DFT results

| Formula | Symmetry | System | Functional | Remark | Result | experiment |
|---|---|---|---|---|---|---|
| MnO6ReSr2 | Fm-3m, cubic | - | AM05 | doubtful | DOS near E_F (about ±0.2 eV) 0.429 states/eV per atom; spin polarisation near the Fermi level -19.31 %; maximum spin magnetic moment on a single atom 3.189 Bohr magnetons | - |
| AuCu2GaSc4 | R-3m, rhombohedral | - | MACE-MPA-0 (machine-learned potential) | - | stiffness matrix element C44 39.07 GPa; Voigt-Reuss-Hill Poisson ratio ν_VRH 0.267; isotropic aggregate V_P 4.577 km/s; isotropic aggregate V_S 2.579 km/s; Debye temperature from elastic constants 323.7 K | - |
| LiZnFeO3 | C2 | - | HSE06 | - | maximum spin magnetic moment on a single atom 4.173 Bohr magnetons | - |
| CoIrNb2 | Pmn21, orthorhombic | biaxially strained by -4.5% in the (010) plane | LDA | - | DOS near E_F (about ±0.2 eV) 0.717 states/eV per atom | - |
| TaPt2Ni | I4/mmm | - | HSE06 | - | bulk modulus B_0 280 GPa | - |
| CaHgGe | P63mc | - | PBEsol | - | average volume per atom 22.6 A^3/atom | - |
| Ge4Si5C3 | Pm | - | HSE06 | - | theoretical band gap E_g 0.00 eV | - |
| Pt4Cu2Se3S3 | P3m1 | - | PBEsol | - | DOS near E_F (about ±0.4 eV) 0.369 states/eV per atom | - |
| S3SeVW | P3m1, trigonal | external pressure of 8 GPa | r²SCAN+D3(BJ) | - | theoretical band gap E_g 0.00 eV | - |
| monoclinic benzene (C6H6) | P21/c | -1.5% biaxial strain in the (001) plane | rVV10 | - | average volume per atom 9.1 A^3/atom | unstrained C6H6 (P21/c): volume = 9.30 Å³/atom (298 K, diffraction) |
| CsMg3CdSb3 | Pmm2 | - | PBEsol | - | wavenumber of the lowest-lying optical phonon at the Brillouin zone centre (negative if imaginary) 39.16 1/cm | - |
| AsCu3Te4 | Pm, monoclinic | - | PET-OMat-S (machine-learned potential) | - | wavenumber of the lowest-lying optical phonon at the Brillouin zone centre (negative if imaginary) 31.23 1/cm | - |
| CFe2SnW | P4/mmm, tetragonal | with the lattice vectors of Fe2CrCSn | PBEsol | - | bulk modulus B_0 316 GPa | - |
| OPSe2Y4 | P2/m, monoclinic | - | TPSS | - | average volume per atom 21.1 A^3/atom | - |
| Heusler Ru2SiTi | - | - | HSE06 | - | theoretical band gap E_g 0.76 eV | band gap = 0.24 eV (polycrystal) |
| As3SnZn2 | Cc, monoclinic | - | MACE-MPA-0 (machine-learned potential) | - | bulk modulus B_0 53 GPa | - |
| Al4Co2Ni3Pt3 | Pm, monoclinic | external pressure of 10 GPa | PBEsol | - | DOS near E_F (about ±0.4 eV) 0.770 states/eV per atom; spin polarisation near the Fermi level -16.84 %; maximum spin magnetic moment on a single atom 0.759 Bohr magnetons | - |
| CaGaAlSe2TeS | P1 | - | r2SCAN | - | conduction-band effective mass 0.48 m₀ | - |
| B3GaN4 | Imm2, orthorhombic | - | r²SCAN+D3(BJ) | - | conduction-band effective mass 0.61 m₀ | - |
| Ga7InSe5Te3 | P3m1, trigonal | - | r²SCAN+D3(BJ) | - | E_form -0.53 eV/atom | - |
| Ag2AlGaSe6Zn2 | P1, triclinic | -4.5% strain along [010], no Poisson relaxation | MACE-MPA-0 (machine-learned potential) | - | strain energy 13.97 meV atom⁻¹; uniaxial stress σ (positive in tension) -4.071 GPa | - |
| RbAlAsH | P63mc | on the lattice of RbAlPH | HSE06 | - | average nearest-neighbor distance ⟨d_NN⟩ 2.099 angstrom; average of the 3 shortest interatomic distances from the As site 2.431 angstrom | - |
| HfTiCl6 | Fm-3m | - | SevenNet-l3i5 (machine-learned potential) | without LO-TO splitting | highest-frequency Γ mode without LO–TO splitting 371 1/cm | - |
| dicobalt carbide | Pnnm, orthorhombic | [001] axis strained uniaxially by +1.6% | MVS | - | DOS near E_F (about ±0.2 eV) 0.940 states/eV per atom | - |